Calculated properties

cubic LaAlO3 (Pm-3m) (-3% uniaxial strain along [001]) was studied in PET-OMat-S (machine-learned potential), where its volume equals 10.9 Å³ per atom. Experiment gives unstrained LaAlO3 (Pm-3m) a volume of 11.08 Å³/atom (diffraction).
ordered In0.5Al0.5Sb (Cm, No. 8) (+0.5% biaxial strain parallel to (100)) was studied in PET-OMat-S (machine-learned potential), where its volume equals 26.3 Å³ per atom.